Calculated properties

[GGA-PBEsol] Au₄InSn₃ (space group #25), on the lattice of Au4AgSn3 (remark: without LO-TO splitting): highest zone-center phonon frequency = 181 cm-1
[GGA-PBEsol] RbAlIn2I6 (space group R3) (remark: without LO-TO splitting): highest zone-center phonon frequency = 223 cm-1
[r²SCAN] AgGa₂LiTe₄ (space group #82) (remark: without LO-TO splitting): highest zone-center phonon frequency = 314 cm-1
[LDA] AlB2 (space group P6/mmm), +0.5% uniaxial strain along [0001] (remark: without LO-TO splitting): highest zone-center phonon frequency = 1005 cm-1; vs experimental value: unstrained AlB2 (hexagonal AlB2-type, P6/mmm): highest zone-centre phonon 980 cm⁻¹ (Raman scattering)
[GGA-PBEsol] Ag₃BiO₆Tl₂ (space group #12), +1.6% biaxial strain in the (100) plane, other dimensions held (remark: without LO-TO splitting): highest zone-center phonon frequency = 497 cm-1
[r2SCAN+rVV10] rock-salt PbSe (space group Fm-3m), +0.5% biaxial strain in the (110) plane (remark: without LO-TO splitting): highest zone-center phonon frequency = 45 cm-1; vs experimental value: unstrained PbSe (Fm-3m): zone-centre TO phonon 44 cm⁻¹ (300 K)
[r²SCAN] Cd₂In₂S₈Zn₃ (space group #22), -3.6% biaxial strain in the (001) plane, other dimensions held (remark: without LO-TO splitting): highest zone-center phonon frequency = 357 cm-1
[GGA-PBEsol] Cu₂S₄SnZn (space group #82) (remark: without LO-TO splitting): highest zone-center phonon frequency = 339 cm-1; vs experimental value: highest zone-centre phonon 352 cm⁻¹ (single crystal, polarised Raman scattering)